compound & space group & system & functional & remark & result & measured \\
\hline
monoclinic GeSe₂O₆ & #14 & ε_biax = +1% in the (100) plane & SG4 & - & theoretical band gap 3.99 eV & unstrained GeSe2O6 (P21/c): band gap = 5.27 eV (powder, optical diffuse reflectance) \\
monoclinic SnPt₃S₈ (tin platinum sulfide) & #12 & - & HSE06+D3(BJ) & - & volume 18.4 Å³ per atom & - \\
rhombohedral Nb₂AlC (niobium aluminum carbide) & #160 & - & PET-OMat-S (machine-learned potential) & - & lowest optical phonon at the zone centre (negative if imaginary) 176.3 cm⁻¹ & - \\
orthorhombic CaYGaSi (calcium yttrium gallium silicide) & #38 & - & DFT-HSE06 & - & density of states within about 0.2 eV of the Fermi level 0.448 states/eV per atom & - \\
SnGe4Si & Imm2 & - & MACE-MPA-0 (machine-learned potential) & - & shear modulus (Hill average) 32.04 GPa; Young's modulus (Hill average) 82.95 GPa; Poisson's ratio (Hill average) 0.294; Vickers hardness (empirical estimate) 4.838 GPa; longitudinal speed of sound in a polycrystal 4.722 km/s; transverse speed of sound in a polycrystal 2.548 km/s & - \\
orthorhombic Mg₂Cd₂S₃Se & #38 & - & DFT-r2SCAN & - & mean electron effective mass 0.22 electron masses & - \\
monoclinic Mo₃WO₁₂ (molybdenum tungsten oxide) & #8 & ε_biax = -1.2% in the (001) plane & DFT-r2SCAN & - & longest distance from Mo to its first shell of neighbours 1.802 Å; strain normal to the (001) plane 1.840 % & - \\
KNa2AuSe2 & Pnnm & - & DFT-PBEsol & without LO-TO splitting & highest zone-center phonon frequency 238 cm⁻¹ & - \\
Co2Fe3 & C2/m & +2.4% biaxial strain in the (001) plane, other dimensions held & DFT-PBEsol & - & density of states within about 0.2 eV of the Fermi level 0.788 states/eV per atom; spin polarisation near the Fermi level -57.44 %; largest spin moment on one atom 2.634 μB; energy relative to the unstrained cell 19.46 meV/atom; mean in-plane stress, positive in tension 11.18 GPa & - \\
CsCl-type cobalt monosilicide & - & (001) plane strained biaxially by -2.25%, remaining dimensions unchanged & DFT (LDA) & - & net magnetic moment 0.08 μB per atom & - \\
rhombohedral MoW₃Se₁₂ (molybdenum tungsten selenide) & #148 & - & PET-OMAD-S (machine-learned potential) & - & transverse speed of sound in a polycrystal 2.397 km/s; elastic Debye temperature 284.2 K & - \\
trigonal LaHfNbO₆ (lanthanum hafnium niobium oxide) & #163 & ε_biax = +1% in the (0001) plane & DFT-HSE06 & - & theoretical smallest direct gap 5.359 eV & - \\